Simulation summary

compound, space group, measured, theory, calculated VBM–CBM gap [eV]
trigonal Cd6Hg2S7Se, P3m1, -, HSE06, 1.3
Mg3NbAu4, P4/mmm, -, HSE06, 0.0
B2 CuPd, Pm-3m, "band gap 0 eV (metallic, no gap)", AM05, 0.0
monoclinic VNbHf2O8F2, Cm, -, r²SCAN, 3.5